{"compound": "MnPd2", "space_group": "Pnma", "system": "-2% (001) biaxial strain", "method": "MACE-MPA-0 (machine-learned potential)", "ΔE vs. the undeformed cell [meV atom⁻¹]": 9.358, "average in-plane normal stress (+ tensile, − compressive) [GPa]": -5.004}
{"compound": "TaPtGe", "space_group": "P4/nmm", "method": "r²SCAN+rVV10", "volume per atom [Å3/atom]": 16.9}
{"compound": "Pb5Hg3S4Se4", "space_group": "R3m", "method": "PET-OMat-S (machine-learned potential)", "formation enthalpy [eV/atom]": -0.31}
{"compound": "Pb2TiSnO6", "space_group": "Pmm2", "method": "PBE+U", "harmonic average of the effective mass of holes over crystal directions [m_e]": 0.630}
{"compound": "HfCoPtSi2", "space_group": "I-4m2", "method": "SevenNet-0 (machine-learned potential)", "remark": "without LO-TO splitting", "maximum zone-center phonon frequency (no LO-TO splitting) [cm-1]": 545}
{"compound": "Co2VAsO7", "space_group": "Cm", "method": "r2SCAN", "largest local magnetic moment (spin contribution) [Bohr magnetons]": 2.690}
{"compound": "GaAlP2", "space_group": "R3m", "method": "PBE", "wavenumber of the lowest-lying optical phonon at the Brillouin zone centre (negative if imaginary) [cm-1]": 95.40}
{"compound": "Ti2SnO6", "space_group": "C222", "method": "PBEsol", "volumetric mass density [g/cm3]": 2.748, "average nearest-neighbour interatomic distance [Å]": 1.816, "a-axis lattice constant [Å]": 5.736, "unit-cell parameter b [Å]": 10.24, "cell parameter along the c axis [Å]": 6.388, "mean distance between the titanium site and the 4 closest atoms [Å]": 1.802}
{"compound": "Rb6SbPTe8", "space_group": "Amm2", "method": "r2SCAN", "electron band mass [m_e]": 0.67}
{"compound": "WC-type niobium mononitride", "system": "(0001) in-plane biaxial strain of +2.25%, no out-of-plane cell relaxation", "method": "PBEsol", "average nearest-neighbour interatomic distance [Å]": 2.244, "smallest first-neighbour distance of niobium [Å]": 2.244, "longest Nb bond length in the first coordination shell [Å]": 2.244}
{"compound": "KSrCO3F", "space_group": "P-6m2", "system": "-2% biaxial strain in the (0001) plane", "method": "HSE06@PBE", "calculated energy gap [eV]": 5.92, "experiment": "unstrained KSrCO3F (P-6m2): optical gap = 6.36 eV (single crystal, UV transmission cut-off wavelength)"}
{"compound": "Al5PSb4", "space_group": "R3m", "method": "PET-OMAD-S (machine-learned potential)", "remark": "without LO-TO splitting", "maximum zone-center phonon frequency (no LO-TO splitting) [cm-1]": 412}
{"compound": "GeSi2", "space_group": "Cm", "system": "-0.75% biaxial strain in the (001) plane", "method": "PBEsol", "longest Ge bond length in the first coordination shell [Å]": 2.439, "strain perpendicular to the (001) plane [%]": 0.558}
{"compound": "Bi2PtSnO6", "space_group": "R-3", "method": "PBEsol", "formation enthalpy [eV/atom]": -1.03}
{"compound": "ScIn2GaO6", "space_group": "P-6m2", "system": "at a pressure of 6 GPa", "method": "PBE", "volume strain εV [%]": -3.456}
{"compound": "H2MnO2", "system": "sheet, -1% biaxial strain in its plane", "method": "HSE06", "valence band maximum below the vacuum level [eV]": 3.21}
{"compound": "CdSn2O5", "space_group": "Cmcm", "system": "(001) in-plane biaxial strain of -4.5%, no out-of-plane cell relaxation", "method": "PBE0", "calculated energy gap [eV]": 3.23}
{"compound": "GeSi2N4", "space_group": "Imma", "method": "PBE", "longest N bond length in the first coordination shell [Å]": 1.993}
{"compound": "Co2PtNiSi4", "space_group": "Pm", "system": "+1.2% [010] uniaxial strain", "method": "PBEsol", "volume per atom [Å3/atom]": 12.4}
{"compound": "Cd5Ga3", "space_group": "Pmmm", "method": "PBEsol", "a-axis lattice constant [Å]": 2.981, "unit-cell parameter b [Å]": 4.158, "cell parameter along the c axis [Å]": 12.98, "volumetric mass density [g/cm3]": 7.958, "average nearest-neighbour interatomic distance [Å]": 2.981, "smallest first-neighbour distance of gallium [Å]": 2.981}
{"compound": "Bi2Pd", "space_group": "I4/mmm", "system": "-3.6% [110] uniaxial strain", "method": "r²SCAN+rVV10", "volume per atom [Å3/atom]": 24.4, "experiment": "unstrained Bi2Pd (I4/mmm): volume = 24.46 Å³/atom (diffraction)"}
{"compound": "HfTiN", "space_group": "Cmmm", "system": "+1.5% (001) biaxial strain", "method": "PBEsol", "longest Hf bond length in the first coordination shell [Å]": 2.221, "strain perpendicular to the (001) plane [%]": -0.719}
{"compound": "Si4CGe3", "space_group": "Amm2", "method": "PBE", "volume per atom [Å3/atom]": 18.8}
{"compound": "SiGe7", "space_group": "Amm2", "system": "-1% [010] uniaxial strain", "method": "PET-MAD-S 1.6 (machine-learned potential)", "wavenumber of the lowest-lying optical phonon at the Brillouin zone centre (negative if imaginary) [cm-1]": 59.32}